[DFT (LDA)] TiWS₃Se (P3m1), -0.75% biaxial strain in the (0001) plane: calculated energy band gap = 0.00 eV
[hybrid DFT (HSE06)] Sb₄SeTe₅ (P1), +0.5% biaxial strain in the (010) plane: calculated energy band gap = 0.39 eV
[DFT (PBE)] Li2TaVO6 (P4/m): calculated energy band gap = 0.82 eV
[PBE0@PBE] Mg₄SSeTe₂ (Pmm2): calculated energy band gap = 3.29 eV
[DFT (LDA)] MgCd₅S₆ (P31m): calculated energy band gap = 1.21 eV
[HSE06@PBE] CsAlSiO₄ (P6₃): calculated energy band gap = 6.50 eV
[DFT (PBE)] TaMoGeSi₃ (P4mm): calculated energy band gap = 0.00 eV
[DFT (LDA)] HgZnS2 (P3m1), at 4 GPa: calculated energy band gap = 0.00 eV
[DFT (LDA)] Sn₄S₅Se₃ (Cm), +3% uniaxial strain along [010], other dimensions held: calculated energy band gap = 0.51 eV; vs experiment: unstrained SnS1.25Se0.75 (alloy, P-3m1): optical gap = 1.71 eV (300 K, piezoreflectance)
[SCAN] Ti₂Ta₃Nb₃C₄ (P3m1), -0.5% uniaxial strain along [0001]: calculated energy band gap = 0.00 eV
[DFT (PBE)] H₃AlO₃ (P2₁2₁2₁): calculated energy band gap = 5.68 eV
[hybrid DFT (HSE06)] ScYN₂ (P3m1), on the lattice of ScInN2: calculated energy band gap = 3.93 eV
[r²SCAN0] Y₃InN₄ (R3̄m), -2.4% uniaxial strain along [0001]: calculated energy band gap = 2.85 eV
[DFT (r2SCAN)] ScTlS2 (P63/mmc), +2% biaxial strain in the (10-10) plane: calculated energy band gap = 1.14 eV; vs experiment: unstrained ScTlS2 (P63/mmc): band gap = 1.51 eV (optical)
[DFT (PBEsol)] Ba₂NbSnO₆ (P4/mmm), -2.25% biaxial strain in the (001) plane: calculated energy band gap = 0.00 eV
[DFT (r2SCAN)] Na₂TiO₃ (C2/c), -0.5% uniaxial strain along [001]: calculated energy band gap = 3.80 eV